Calculations on monoclinic MnPt2CoB2 (Cm) (+3.6% biaxial strain in the (001) plane) with DFT-PBEsol yield a longest B bond length in the first coordination shell of 1.966 Å and an ε_⊥ (normal to the (001) plane) of -4.298 %.
With DFT-PBEsol, we obtain for orthorhombic CaMgAsI (Pmm2) (remark: doubtful: it includes the strain energy of another functional's geometry) a ΔE_f of -0.9 eV per atom.
Calculations on tetragonal Ti2CoCu (P4/mmm) with DFT-PBEsol yield a density of electronic states g(E) within roughly 0.2 eV on either side of the Fermi level of 1.246 states/eV per atom, an average Fermi velocity of 2.289 10⁵ m/s, a spin polarization P close to the Fermi level of 3.34 % and a largest local spin magnetic moment μ_spin of 0.573 μ_B.
With DFT-PBEsol, we obtain for cubic La3ScBr3 (Pm-3m) (remark: doubtful: it includes the strain energy of another functional's geometry) a ΔE_f of -1.1 eV per atom.
Calculations on Cd4CuGaO6 (P2/m) with WC yield a density of electronic states g(E) within roughly 0.4 eV on either side of the Fermi level of 0.139 states/eV per atom.
With GFN1-xTB (tight binding), we obtain for rhombohedral ordered Si3.5Ge0.5C3 (R3m) a density of electronic states g(E) within roughly 0.4 eV on either side of the Fermi level of 0.177 states/eV per atom.
Calculations on tetragonal LiInF2 (P4/mmm) with SevenNet-0 (machine-learned potential) yield a ΔE_f of -1.9 eV per atom.
Calculations on rhombohedral ordered Ca0.5Sr0.5FI (R-3m) with DFT-PBEsol yield a volume per atom of 28 A^3/atom.
With LAK, we obtain for tetragonal ordered Mg0.5Zn0.5O (P4/mmm) (+3% biaxial strain in the (001) plane) a strain energy of 12.72 meV per atom and an average in-plane stress (σ_xx + σ_yy)/2 (tensile > 0) of 7.228 GPa.
Calculations on rhombohedral ordered InP0.25As0.75 (R3m) (-1.2% uniaxial strain along [11-20]) with DFT-PBEsol yield a strain energy of 0.940 meV per atom and a σ (uniaxial, tension positive) of -0.919 GPa.
Calculations on orthorhombic CaNiVO4 (Pmmn) with PBE+U yield a calculated E_CBM − E_VBM over the mesh k-points only (may exceed the true E_g, taken as 0 if below 0.1 eV) of 1.73 eV.
With rSCAN, we obtain for cubic ordered Ga0.75Al0.25N (P-43m) (+0.5% uniaxial strain along [111]) a calculated lowest direct bandgap of 2.779 eV. Experiment gives Ga0.75Al0.25N (alloy, P63mc) a band gap of 3.95 eV (film, 106 nm, 300 K, spectroscopic ellipsometry).